Tl3TeBr [C2/m, No. 12], +1.5% equibiaxial strain in (100) by HSE → lattice constant a 12.33 Å, lattice constant b 4.680 Å, lattice constant c 13.74 Å, density 7.058 g/cm³, mean distance to the nearest neighbour 3.226 Å, shortest distance from Tl to its first shell of neighbours 3.196 Å
CaGa2TiO6 [R3, No. 146] by r²SCAN → formation energy -2.7 eV per atom
TaNiGa [P-62m] by r²SCAN → volume 14 Å³ per atom
CuAg2C3N3S3 [Cm, No. 8], +2.4% equibiaxial strain in (001) by HSE → computed smallest direct gap 3.469 eV, energy relative to the unstrained cell 3.099 meV/atom, mean in-plane stress, positive in tension 0.917 GPa
HfTiNb2Ge2 [I4mm, No. 107] by PET-MAD-S 1.6 (machine-learned potential) → lowest optical phonon at the zone centre (negative if imaginary) 95.85 cm⁻¹
Fe2Co3Sn [P-3m1, No. 164] by PBEsol+SOC → net magnetic moment 1.7 μB per atom
CrCl3 [R-3c], on the lattice of MoCl3 by rSCAN → largest spin moment on one atom 2.839 μB [experiment: unstrained CrCl3 (hexagonal): ordered moment 2.7 μB (for Cr, neutron diffraction)]
Lu2BiTe [R-3m, No. 166] by SevenNet-l3i5 (machine-learned potential) → elastic constant C44 37.41 GPa, Poisson's ratio (Hill average) 0.318, longitudinal speed of sound in a polycrystal 2.757 km/s, transverse speed of sound in a polycrystal 1.426 km/s, elastic Debye temperature 154.0 K
MgGe2S2Se [I4/mmm, No. 139] by MGGAC → mean electron effective mass 0.18 electron masses
K2NiF4-type calcium orthosilicate, +1% equibiaxial strain in (100) by GGA-PBEsol → computed smallest direct gap 5.035 eV
TiCo2Ni [P4/mmm] by EAM (force field) → shear modulus (Hill average) 54.91 GPa, Young's modulus (Hill average) 146.4 GPa, elastic constant C11 181.5 GPa, elastic constant C12 128.2 GPa, elastic constant C13 128.3 GPa, elastic constant C33 185.1 GPa
ScFeGa5 [P4/mmm, No. 123] by HSE (remark: without LO-TO splitting) → highest zone-center phonon frequency 299 cm⁻¹
TaNb3V [Cm, No. 8] by GGA-PBEsol → density of states within about 0.4 eV of the Fermi level 1.427 states/eV per atom, shear modulus (Hill average) 35.63 GPa, Young's modulus (Hill average) 100.5 GPa, highest zone-centre vibration of the computed cell 204.1 cm⁻¹, energy of mixing from TaNb4 and TaV4 in the I4/m structure 33.30 meV/atom, Poisson's ratio (Hill average) 0.411
BaYLi2 [P4/mmm, No. 123] by HSE → density of states within about 0.4 eV of the Fermi level 0.986 states/eV per atom, highest zone-centre vibration of the computed cell 283.6 cm⁻¹
alpha-dilithium oxide by GGA-PBEsol → lattice constant a 4.581 Å, density 2.064 g/cm³, mean distance to the nearest neighbour 1.984 Å, mean distance from Li to its 4 nearest neighbours 1.984 Å [experiment: a = 4.627 Å (diffraction), density 2.012 g/cm³ (given as specific gravity)]
Hg3SSe2 [P3m1, No. 156], uniaxial strain ∥ [11-20]: -2.4%, transverse dimensions constant by PET-MAD-S 1.6 (machine-learned potential) (remark: without LO-TO splitting) → highest zone-center phonon frequency 271 cm⁻¹
Zr2Pd2LiAg [Amm2] by GGA-PBEsol (remark: doubtful: the cell and its end members may not have kept one structure) → energy of mixing from ZrPdAg and ZrPdLi in the I4mm structure -18.64 meV/atom
ordered MoGe0.5Si1.5 [Amm2, No. 38] by r²SCAN → density of states within about 0.2 eV of the Fermi level 0.074 states/eV per atom, Drude plasma energy (mean over directions) 2.225 eV, resistivity times mean free path, ρλ (mean over directions) 61.78 10⁻¹⁶ Ω m²
Ag3NbS2TeSe [Cm] by GGA-PBEsol (remark: doubtful) → mean electron effective mass 1.14 electron masses
KSnSb [R3m, No. 160] by r²SCAN (remark: doubtful) → mean electron effective mass 0.09 electron masses
AgInGeSe4 [I-4] by PBEsol0 → computed smallest direct gap 2.406 eV
Sb2AsBi9 [P1, No. 1] by DFT-LDA → volume 32 Å³ per atom
Cd3SnSe4 [I-42m, No. 121] by HSEsol → volume 30 Å³ per atom
Pb3S2Se [C2/c, No. 15], -2.4% equibiaxial strain in (001) by r²SCAN → lattice constant a 7.219 Å, lattice constant b 12.53 Å, lattice constant c 7.544 Å, density 7.858 g/cm³, mean distance to the nearest neighbour 2.966 Å, shortest distance from S to its first shell of neighbours 2.939 Å
Sc2Nb2SnGe [Imma, No. 74] by TM → volume 20 Å³ per atom
FrSr2F5 [I4/mmm, No. 139] by DD-r2SCANH → computed band gap 10.8 eV
TiV2Ru [F-43m], at 9 GPa by AM05 → density of states within about 0.2 eV of the Fermi level 1.060 states/eV per atom, mean Fermi velocity 4.051 10⁵ m/s
BeMg2ZnSeTe3 [Amm2, No. 38] by vdW-DF3-opt1 → mean electron effective mass 0.16 electron masses
Ta3Mo5 [Im-3m, No. 229], at the lattice parameters of V3Mo5 by optB88-vdW → density of states within about 0.2 eV of the Fermi level 0.452 states/eV per atom
InGa3P2Sb2 [Pm, No. 6], uniaxial strain ∥ [100]: -4.5%, transverse dimensions constant by SevenNet-l3i5 (machine-learned potential) (remark: without LO-TO splitting) → highest zone-center phonon frequency 333 cm⁻¹
TiSiC2 [R3m] by r2SCANh → computed smallest direct gap 2.224 eV
ZrHfNiSi3 [Amm2, No. 38] by GGA-PBEsol → computed band gap 0.0 eV